Calculated properties

When orthorhombic Ta$_3$WO$_8$ (No. 65) is calculated with PET-OMat-S (machine-learned potential), the shear modulus (Hill average) is 94.53 GPa, the Young's modulus (Hill average) is 247.9 GPa, the Poisson's ratio (Hill average) is 0.311, the longitudinal speed of sound in a polycrystal is 5.973 km/s, the transverse speed of sound in a polycrystal is 3.128 km/s and the elastic Debye temperature is 452.0 K.
We ran DFT (PBE) on rhombohedral Ti$_2$NbTa$_2$Si$_5$ (No. 160) and found that its energy of formation is -0.25 eV/atom.
We ran DFT (PBEsol) on B31 NiSi (biaxially strained by +1.6% in the (001) plane) and found that its volume is 12.0 Å³/atom. Experiment gives unstrained NiSi (Pnma) a volume of 12.09 Å³/atom (diffraction).
When monoclinic HfVO$_4$ (No. 14) (ε_[010] = +0.8%, uniaxial) is calculated with DFT (PBEsol), the volume is 11.0 Å³/atom.
We ran SevenNet-l3i5 (machine-learned potential) on rhombohedral ordered Ga$_{0.5}$Al$_{0.5}$Sb (No. 160) (under 0.5 GPa) and found that its volume is 29.6 Å³/atom.
When hexagonal Si$_2$GeC (No. 186) (biaxially strained by +1.5% in the (0001) plane) is calculated with DFT (PBE), the lattice constant a is 3.530 Å, the lattice constant c is 11.85 Å, the density is 3.659 g/cm³, the mean distance to the nearest neighbour is 2.066 Å, the shortest distance from Ge to its first shell of neighbours is 2.302 Å and the longest distance from Ge to its first shell of neighbours is 2.399 Å.
We ran PW91 on CuPt-ordered Ga$_{0.5}$Al$_{0.5}$As (No. 160) and found that its theoretical band gap is 0.66 eV.
We ran DFT (PBEsol) on orthorhombic MgCdZnO$_3$ (No. 36) and found that its volume is 13.1 Å³/atom.
When rhombohedral YScB$_2$O$_6$ (No. 148) (biaxially strained by +1% in the (0001) plane) is calculated with r2SCAN meta-GGA, the volume is 11.0 Å³/atom.
We ran r2SCAN meta-GGA on trigonal CaCuMnF$_6$ (No. 163) and found that its largest spin moment on one atom is 4.530 μB.
We ran DFT (PBEsol) on rhombohedral IrRhCo$_2$ (No. 166) (+0.75% [0001]/[1$\bar{1}$00] shear strain) and found that its density of states within about 0.2 eV of the Fermi level is 1.391 states/eV per atom, its mean Fermi velocity is 3.567 10⁵ m/s, its spin polarisation near the Fermi level is -17.43 %, its largest spin moment on one atom is 1.742 μB, its energy relative to the unstrained cell is 0.248 meV/atom and its shear stress is 0.880 GPa.
When orthorhombic LiInSn$_2$O$_6$ (No. 25) (biaxially strained by -1% in the (001) plane) is calculated with DFT (PBEsol), the lattice constant a is 3.418 Å, the lattice constant b is 7.845 Å, the lattice constant c is 5.086 Å, the density is 5.541 g/cm³, the mean distance to the nearest neighbour is 1.996 Å and the shortest distance from O to its first shell of neighbours is 1.914 Å.
When zinc-blende CdSe (No. 216) is calculated with DFT (PBEsol), the volume is 28.2 Å³/atom. Measurements on CdSe (P63mc) find a volume of 28.05 Å³/atom (diffraction).
We ran DFT (PBE) on hexagonal TiAs (No. 194) (+4.5% [1$\bar{1}$00]/[11$\bar{2}$0] shear strain) and found that its theoretical band gap is 0.00 eV.
When Sb3N5 (Cmcm) (-1.2% uniaxial strain along [001]) is calculated with PET-OMat-S (machine-learned potential), the energy relative to the unstrained cell is 1.583 meV/atom and the uniaxial stress, positive in tension is -3.030 GPa.
When tetragonal TiFePt$_3$Ni$_3$ (No. 115) is calculated with MACE-MPA-0 (machine-learned potential), the energy of formation is -0.46 eV/atom.
We ran B3LYP on marcasite-type FeSe$_2$ and found that its theoretical band gap is 1.93 eV. As measured, it has a band gap of 0.9 eV.
We ran DFT (PBE) on cotunnite-type SrH2 (Pnma) (-3.6% biaxial strain in the (001) plane, other dimensions held) and found that its mean electron mass is 0.58 m_e.
When Al4SbAs2P (P-42m) (on the lattice of Ga4SbAs2P) is calculated with DFT-LDA, the hole mass (harmonic mean over directions) is 0.239 m_e.
We ran DFT (PBE) on TaSnSe4 (P2/m) (remark: doubtful: it includes the strain energy of another functional's geometry) and found that its energy of formation is -0.52 eV/atom.
We ran DFT (PBEsol) on triclinic ordered Sn$_{0.625}$Si$_{0.375}$ (No. 1) (biaxially strained by -1.6% in the (001) plane) and found that its lattice constant a is 6.100 Å, its lattice constant b is 6.387 Å, its lattice constant c is 6.528 Å, its density is 5.610 g/cm³, its mean distance to the nearest neighbour is 2.543 Å and its shortest distance from Sn to its first shell of neighbours is 2.582 Å.
We ran DFT (PBE) on trigonal ordered Mg$_{0.5}$Zn$_{0.5}$Te (No. 156) and found that its static permittivity is 9.9.
We ran PBE+D3 on hexagonal Bi$_2$Si$_3$O$_9$ (No. 176) and found that its volume is 14.2 Å³/atom.
When rhombohedral NaNdS$_2$ (No. 166) (biaxially strained by -1% in the (0001) plane) is calculated with r2SCAN0+D4, the theoretical band gap is 4.01 eV.
We ran EAM (force field) on orthorhombic TaW (No. 65) (ε_[010] = -1.5%, uniaxial) (remark: without LO-TO splitting) and found that its top optical phonon is 197 cm-1.
When tetragonal ordered CoGa$_{0.5}$Al$_{0.5}$ (No. 123) is calculated with DFT (PBE), the lowest optical phonon at the zone centre (negative if imaginary) is 184.0 cm⁻¹.
When tetragonal LaFe$_2$P$_2$ (No. 139) (biaxially strained by +0.8% in the (001) plane) is calculated with MACE-MPA-0 (machine-learned potential), the energy relative to the unstrained cell is 1.389 meV/atom and the mean in-plane stress, positive in tension is 1.792 GPa.
When monoclinic ordered Hf$_{0.75}$Zr$_{0.25}$Se$_2$ (No. 12) (biaxially strained by +2% in the (100) plane) is calculated with r2SCAN+D3(BJ), the volume is 26.0 Å³/atom.
We ran SevenNet-0 (machine-learned potential) on tetragonal InGa$_2$P$_3$ (No. 119) and found that its elastic constant C44 is 31.42 GPa, its Poisson's ratio (Hill average) is 0.318, its Vickers hardness (empirical estimate) is 4.310 GPa, its longitudinal speed of sound in a polycrystal is 5.006 km/s, its transverse speed of sound in a polycrystal is 2.586 km/s and its elastic Debye temperature is 305.3 K.
We ran DFT (PBEsol) on monoclinic ordered Na$_{0.5}$Li$_{0.5}$Pd$_3$ (No. 12) (biaxially strained by +1% in the (001) plane) and found that its density of states within about 0.2 eV of the Fermi level is 1.136 states/eV per atom, its energy relative to the unstrained cell is 1.180 meV/atom and its mean in-plane stress, positive in tension is 1.425 GPa.
When elpasolite Cs₂NaBiF₆ (Fm3̄m) is calculated with HSE06 hybrid DFT, the theoretical band gap is 6.46 eV.
We ran DFT (PBEsol) on HgO (F-43m) and found that its volume is 17.7 Å³/atom. Measurements on HgO (Imm2) find a volume of 16.13 Å³/atom (diffraction).